crystal & symmetry & case & method & remark & result & lab value \\
\hline
Ca3MnN3 & Cmcm & neutral N-site vacancy (V_N) (6-fold site), 56-atom simulation cell & HSE06 hybrid DFT & - & calculated widest gap near the Fermi level 0.376 eV; calculated gap between filled and empty levels 0.376 eV; largest spin moment on one atom 2.457 μB & - \\
cadmium cyanamide & R-3m & - & vdW-DF-C09 & - & calculated widest gap near the Fermi level 2.318 eV; calculated gap between filled and empty levels 2.318 eV & - \\
CoH6KRb2 & Fm-3m & substitutional Ca on the Rb site (Ca_Rb), 1 out of 8 & HSE06 hybrid DFT & - & calculated widest gap near the Fermi level 4.160 eV; calculated gap between filled and empty levels 0.000 eV & - \\
Rb2NaErF6 & Fm-3m & Lu substituting for Er, 1 in 4 & HSE06 hybrid DFT & - & calculated widest gap near the Fermi level 7.529 eV; calculated gap between filled and empty levels 7.529 eV; net spin moment of the cell 9 μB; largest spin moment on one atom 2.957 μB & - \\
triclinic La2O9W2 & - & substitutional Na on the La site (Na_La) (site 1 of 2), 1 out of 4 & DSH & doubtful & calculated widest gap near the Fermi level 3.983 eV & - \\
Cu2InAlO4 & Pmma & neutral In vacancy, 32-atom cell & HSE06 hybrid DFT & - & calculated widest gap near the Fermi level 0.570 eV; calculated gap between filled and empty levels 0.000 eV; net spin moment of the cell 3 μB; largest spin moment on one atom 0.338 μB & - \\
CaMoO6Sr2 & P2_1/c & - & r2SCAN0 & - & calculated widest gap near the Fermi level 4.909 eV; calculated gap between filled and empty levels 4.909 eV & optical gap = 2.7 eV (at room temperature, from the onset of optical absorption) \\
CaGe2O5 & P-1 & - & WC & - & calculated widest gap near the Fermi level 2.754 eV; calculated gap between filled and empty levels 2.754 eV & - \\
AgIn5S4Se4 & P-42m & Zr substituting for In (next to 2 S and 2 Se), 1 in 10 & r2SCAN+D3(BJ)-ATM & - & calculated widest gap near the Fermi level 0.685 eV; calculated gap between filled and empty levels 0.000 eV & - \\
In3Al3P2As4 & P3m1 & Ge substituting for P (next to 4 Al), 1 in 6 & r2SCAN+D3(BJ)-ATM & doubtful: the moment doesn't fit the electron count, so bands are partly filled on this k-mesh & calculated widest gap near the Fermi level 1.172 eV; calculated gap between filled and empty levels 0.000 eV & - \\
AsGa2Sb & Pmn2_1 & substitutional Al on the Ga site (Al_Ga) (site 3 of 4), 1 out of 16 & evGW0@r2SCAN & - & calculated widest gap near the Fermi level 0.950 eV; calculated gap between filled and empty levels 0.950 eV & undoped GaAs0.5Sb0.5 (alloy, F-43m): band gap = 0.81 eV \\
SrAg2GeS4 & I222 & Na substituting for Ag, 1 in 8 & r2SCAN+D3(BJ) & - & calculated widest gap near the Fermi level 1.035 eV; calculated gap between filled and empty levels 1.035 eV & undoped SrAg2GeS4 (tetragonal Ag2BaGeS4 type, I-42m): band gap = 1.73 eV (powder, diffuse reflectance) \\
Mo4STe7 & P1 & neutral Te-site vacancy (V_Te) (site 7 of 7), 24-atom simulation cell & HSE06 hybrid DFT & - & calculated widest gap near the Fermi level 0.564 eV; calculated gap between filled and empty levels 0.564 eV & - \\
ramsdellite titanium dioxide & Pnma & substitutional La on the Ti site (La_Ti), 1 out of 8 & HSE06 hybrid DFT & - & calculated widest gap near the Fermi level 2.521 eV; calculated gap between filled and empty levels 2.521 eV; net spin moment of the cell 1 μB; largest spin moment on one atom 0.561 μB & undoped TiO2 (anatase, I41/amd): band gap = 3.26 eV \\
CuInSiTe4 & I-4 & - & HSE06 hybrid DFT & - & calculated widest gap near the Fermi level 1.838 eV; calculated gap between filled and empty levels 1.838 eV & - \\
CaGe3S4 & Pm & - & RS-DDH & - & calculated widest gap near the Fermi level 0.998 eV; calculated gap between filled and empty levels 0.998 eV & - \\
K2Te5 & C2/m & substitutional As on the Te site (As_Te) (4-fold site), 1 out of 20 & HSE06 hybrid DFT & - & calculated widest gap near the Fermi level 0.716 eV; calculated gap between filled and empty levels 0.000 eV & - \\
MgO3Zn2 & Pmn2_1 & - & M08-SO & - & calculated widest gap near the Fermi level 5.379 eV; calculated gap between filled and empty levels 5.379 eV & MgO3Zn2 (alloy, P63mc): band gap = 3.99 eV (film, optical transmission) \\
Li2CaHfF8 & I-4 & Cl substituting for F (next to 1 Hf and 1 Li), 1 in 32 & HSE06 hybrid DFT & - & calculated widest gap near the Fermi level 7.396 eV; calculated gap between filled and empty levels 7.396 eV & - \\
MgGa2SnAs4 & I-42m & Tl substituting for Ga, 1 in 8 & HSE06 hybrid DFT & - & calculated widest gap near the Fermi level 0.978 eV; calculated gap between filled and empty levels 0.978 eV & - \\
lithium niobate & Pm & substitutional N on the O site (N_O) (2-fold site), 1 out of 18 & r2SCAN meta-GGA & - & calculated widest gap near the Fermi level 1.033 eV; calculated gap between filled and empty levels 1.033 eV & undoped LiNbO3 (R3c): optical gap = 3.8 eV (optical absorption) \\
Br6CsIn2La & R3 & - & RS-DDH & - & calculated widest gap near the Fermi level 4.467 eV; calculated gap between filled and empty levels 4.467 eV & - \\
Al2As3In & Pmn2_1 & - & HSE12s & - & calculated widest gap near the Fermi level 1.692 eV; calculated gap between filled and empty levels 1.692 eV & - \\
AlB4N5 & I-4 & neutral Al-on-B antisite defect (Al_B), 30-atom simulation cell & r2SCAN meta-GGA & - & calculated widest gap near the Fermi level 4.302 eV; calculated gap between filled and empty levels 4.302 eV & - \\
O8Si2Sr3V & P-3m1 & neutral Si-site vacancy (v_Si), 42-atom simulation cell & GGA-PBEsol & doubtful & calculated widest gap near the Fermi level 1.279 eV & - \\
CsHSe & R3m & Sb substituting for Se, 1 in 16 & r2SCAN meta-GGA & - & calculated widest gap near the Fermi level 2.043 eV & - \\
bixbyite indium oxide & Ia-3 & substitutional Bi on the In site (Bi_In) (site 1 of 2), 1 out of 16 & DD-PBE0 & - & calculated widest gap near the Fermi level 2.568 eV; calculated gap between filled and empty levels 2.568 eV & undoped In2O3 (Ia-3): band gap = 2.6 eV (298 K, indirect) \\
S4TeZn5 & I-4 & - & GGA-PBEsol & - & calculated widest gap near the Fermi level 1.780 eV; calculated gap between filled and empty levels 1.780 eV & - \\
wolframite-type scandium tantalate & - & substitutional Nb on the Ta site (Nb_Ta), 1 out of 4 & GGA-PBEsol & - & calculated widest gap near the Fermi level 3.770 eV; calculated gap between filled and empty levels 3.770 eV & - \\
beryllium telluride & P4_2/mnm & substitutional S on the Te site (S_Te), 1 out of 16 & HSE06 hybrid DFT & - & calculated widest gap near the Fermi level 2.588 eV; calculated gap between filled and empty levels 2.588 eV & undoped BeTe (F-43m): band gap = 2.8 eV \\
Ge2O8ScTa & I-4 & neutral Ge-site vacancy (V_Ge) (site 2 of 2), 24-atom simulation cell & DD-r2SCANH & - & calculated widest gap near the Fermi level 3.480 eV; calculated gap between filled and empty levels 3.480 eV; net spin moment of the cell 4 μB; largest spin moment on one atom 0.856 μB & - \\
AsGa3P2 & P3m1 & substitutional Al on the Ga site (Al_Ga) (site 2 of 6), 1 out of 24 & HSE06 hybrid DFT & - & calculated widest gap near the Fermi level 1.750 eV; calculated gap between filled and empty levels 1.750 eV & - \\